[HSE03] gallium antimonide, (110)-oriented surface, 8.8 Å thick film: IP = 4.81 eV; vs measured: ionisation energy = 4.91 eV ((110) face)